Computed values

Within MACE-MPA-0 (machine-learned potential), Ti [P6/mmm] (-1.6% (11-20) biaxial strain) (remark: without LO-TO splitting) is found to have an ω_max(Γ) of 189 cm^-1.
Within SevenNet-l3i5 (machine-learned potential), Li6BiAsO8 [P2] (remark: without LO-TO splitting) is found to have an ω_max(Γ) of 673 cm^-1.
Within MACE-MPA-0 (machine-learned potential), Ge2ScSbTe5 [Cm] (remark: without LO-TO splitting) is found to have an ω_max(Γ) of 174 cm^-1.
In2CdMnCl6 [R3] was studied in MACE-MPA-0 (machine-learned potential) (remark: doubtful: it relaxed to a cell whose proportions differ from the given one's by over 8%; without LO-TO splitting), where its ω_max(Γ) equals 223 cm^-1.
LaLi2In [Fm-3m] was studied in RPBE+D3 (remark: without LO-TO splitting), where its ω_max(Γ) equals 299 cm^-1.
AgAsO3 [R3m] was studied in SevenNet-l3i5 (machine-learned potential) (remark: without LO-TO splitting), where its ω_max(Γ) equals 839 cm^-1.
Within DFT (PBEsol), Y2ScInN4 [C2/m] (-2.4% uniaxial strain along [001]) (remark: without LO-TO splitting) is found to have an ω_max(Γ) of 580 cm^-1.
As measured, unstrained TiO2 (rutile, P42/mnm) has a highest zone-centre phonon of 826 cm⁻¹ (Raman). TiO2 [P42/nmc] (on the lattice of HfO2) was studied in DFT (PBE) (remark: without LO-TO splitting), where its ω_max(Γ) equals 563 cm^-1.
Within DFT (PBE), MgCd2O3 [P-3m1] (remark: without LO-TO splitting) is found to have an ω_max(Γ) of 480 cm^-1.
Lu2In3Sn3 [Pmm2] was studied in PET-OMAD-S (machine-learned potential) (remark: without LO-TO splitting), where its ω_max(Γ) equals 137 cm^-1.
LiScS2 [R-3m] (-1% biaxial strain in the (0001) plane) was studied in PBE+D3(BJ)-ATM (remark: without LO-TO splitting), where its ω_max(Γ) equals 377 cm^-1.
Al2ScN3 [P3m1] (+1.5% uniaxial strain along [1-100]) was studied in DFT (PBEsol) (remark: without LO-TO splitting), where its ω_max(Γ) equals 797 cm^-1.